{"compound": "GaAlN2", "space_group": "No. 156", "system": "Mn dopant on an Al site (MnAl) (site 2 of 2), +2% equibiaxial strain parallel to (0001), Mn doping level 25%", "method": "DFT (r2SCAN)", "calculated gap between filled and empty levels [eV]": 0.000}
{"compound": "indium trifluoride", "space_group": "No. 167", "system": "(11-20) face, slab thickness = 10.8 Å", "method": "DFT (PBEsol)", "ionization potential [eV]": 9.62}
{"compound": "Zr2CN", "space_group": "No. 129", "method": "SevenNet-0 (machine-learned potential)", "volume [Å³/atom]": 12.7}
{"compound": "D022-TiGa3", "space_group": "No. 139", "system": "(100) face, slab thickness = 3.8 Å", "method": "DFT (PBE)", "work function [eV]": 4.06}
{"compound": "Au3Zn", "space_group": "No. 221", "system": "(111) face, slab thickness = 7.0 Å", "method": "DFT-LDA", "calculated band gap [eV]": 0.00}
{"compound": "C-type lanthanum sesquioxide", "system": "Ba dopant on a La site (BaLa) (site 2 of 2), 1/16 substitution", "method": "AM05", "remark": "doubtful: the moment doesn't fit the electron count, so bands are partly filled on this k-mesh", "net spin moment of the cell [μB]": 0.538, "largest spin moment on one atom [μB]": 0.041}
{"compound": "HfZr3O8", "space_group": "P1", "system": "neutral Hf-on-Zr antisite (site 3 of 3), 36-atom cell", "method": "rSCAN", "calculated widest gap near the Fermi level [eV]": 4.153, "calculated gap between filled and empty levels [eV]": 4.153}
{"compound": "FeB-type HfSi", "space_group": "Pnma", "system": "(010) surface, 5.7 Å film", "method": "DFT (PBE)", "work function [eV]": 3.80}
{"compound": "BiSbSeTe2", "space_group": "No. 8", "method": "PBE+D3", "formation energy [eV/atom]": -0.26}
{"compound": "In2GaAlO6", "space_group": "P-6m2", "system": "neutral In vacancy, 30-atom cell, from the pure elements", "method": "revPBE", "remark": "doubtful: it includes the strain energy of another functional's geometry", "formation energy [eV]": 8.23}
{"compound": "PdIrGe", "space_group": "No. 6", "method": "PET-OMat-S (machine-learned potential)", "bulk modulus [GPa]": 180}
{"compound": "tellurium-I", "system": "(10-11) face, slab thickness = 12.8 Å", "method": "HSE06+D3(BJ)", "calculated band gap [eV]": 0.00, "expt.": "bulk Te (P3121): band gap 0.33 eV"}
{"compound": "MnFeGe2", "space_group": "No. 4", "method": "DFT-LDA", "calculated band gap [eV]": 0.00}
{"compound": "Ni2Pt2GeSi3", "space_group": "No. 6", "method": "PET-OMat-S (machine-learned potential)", "bulk modulus [GPa]": 157}
{"compound": "PbSb2O6-type CaSb2O6", "space_group": "P-31m", "system": "(11-20) surface, 8.0 Å film", "method": "PBE+D3(BJ)", "calculated smallest direct gap [eV]": 1.783}
{"compound": "2H-SiC", "space_group": "P63mc", "system": "neutral Si vacancy, 48-atom cell", "method": "DFT (r2SCAN)", "net spin moment of the cell [μB]": 2, "largest spin moment on one atom [μB]": 0.259}